Crystal	Space group	System	Theory	Remark	Result	measured
defect chalcopyrite cadmium selenogallate	-	(001) biaxial strain, ε = -2%	HSE06@PBE	-	computed bandgap energy 2.25 eV	unstrained CdGa2Se4 (I-4): band gap 2.43 eV (single crystal, photoelectric measurements)
Ga2Al3P3As2	R3m	+1.5% biaxial strain in the (0001) plane, other dimensions held	PET-OMat-S (machine-learned potential)	-	E(ε) − E(0) 5.434 meV atom⁻¹; mean biaxial stress (tension positive) 2.560 GPa	-
ordered Cd$_{0.5}$Zn$_{0.5}$Se	P6$_{3}$mc	(0001) biaxial strain, ε = +3%	Stillinger-Weber (force field)	without LO-TO splitting	highest phonon wavenumber at q = 0 (without LO–TO splitting) 305 cm⁻¹	-
SbFeO$_{2}$F$_{2}$	C2/c	at 6 GPa	DFT (r2SCAN)	-	cell volume per atom 12.2 A^3/atom	SbFeO2F2 (C2/c) at ambient pressure: volume 13.15 Å³/atom (293 K, diffraction)
orthorhombic AgCuAs2S2	No. 31	ε_biax = +1% in the (001) plane	MACE-MPA-0 (machine-learned potential)	-	cell volume per atom 22.2 A^3/atom	-
Bi2Sb2Te3Se3	-	sheet, +0.8% biaxial strain in its plane	r²SCAN+D3(BJ)	-	electron affinity (EA) 4.93 eV	-
wurtzite gallium monoarsenide	P6$_{3}$mc	-	DFT-PBEsol	-	Θ$_{D}$ (elastic) 331.6 K	GaAs (zincblende, F-43m): Debye temperature 346 K (from elastic constants)
TaRu$_{3}$	Pm$\bar{3}$m	-	r²SCAN+rVV10	-	electronic DOS in a window of about ±0.2 eV centered on the Fermi energy 1.048 states/eV per atom; average Fermi velocity 5.102 10⁵ m/s; modulus of rigidity (Hill average) 140.3 GPa; Young's modulus (Voigt–Reuss–Hill average) 365.2 GPa; c$_{11}$ 427.4 GPa; c$_{12}$ 246.7 GPa	-